MACE-MPA-0 (machine-learned potential) predicts that Ni3Pd in I4/mmm, no. 139 (keeping the Pt3Pd lattice) (remark: without LO-TO splitting) has a highest phonon wavenumber at q = 0 (without LO–TO splitting) of 116 cm-1.
DFT-PBEsol gives V3Fe in Pm-3n (-1.5% biaxial strain in the (001) plane) a DOS within ~0.2 eV of EF of 0.780 states/eV per atom, an E(ε) − E(0) of 8.723 meV atom⁻¹ and a mean in-plane normal stress in the tension-positive convention of -7.917 GPa.
DFT (r2SCAN) predicts that Sr2Na2NiO2Se2 in I4/mmm, no. 139 (remark: doubtful) has a Voigt–Reuss–Hill shear modulus of 37.36 GPa, a Young's modulus E in the Hill approximation of 92.88 GPa, a C11 of 117.6 GPa, a C12 of 44.17 GPa, a C13 of 35.65 GPa and a C33 of 84.75 GPa.
DFT-PBEsol predicts that Sr2RhZn in R3m, no. 160 has a DOS within ~0.2 eV of EF of 0.713 states/eV per atom, a Voigt–Reuss–Hill shear modulus of 10.27 GPa, a Young's modulus E in the Hill approximation of 27.23 GPa, a C11 of 67.45 GPa, a C12 of 35.67 GPa and a C13 of 9.89 GPa.
SevenNet-0 (machine-learned potential) gives spinel MgV2O4 (uniaxial strain ε = +1.6% along [001]) (remark: not the ground state) an atomic volume of 11.2 Å3/atom. In experiments on unstrained MgV2O4 (Fd-3m), the volume is 10.66 Å³/atom (diffraction).
DFT (r2SCAN) gives Ba2SbNbO6 in C2/m, no. 12 a lowest Γ-point phonon frequency excluding acoustic modes (imaginary reported as negative) of -203.0 cm-1, an orientationally averaged electronic relative permittivity εr,∞ of 6.167 and an orientationally averaged refractive index in the long-wavelength limit of 2.483.
DFT-PBEsol gives ZrTiSi2O8 in C222 (remark: without LO-TO splitting) a highest phonon wavenumber at q = 0 (without LO–TO splitting) of 881 cm-1.
Stillinger-Weber (force field) gives Cd3SSe2 in P3m1 an atomic volume of 26.7 Å3/atom.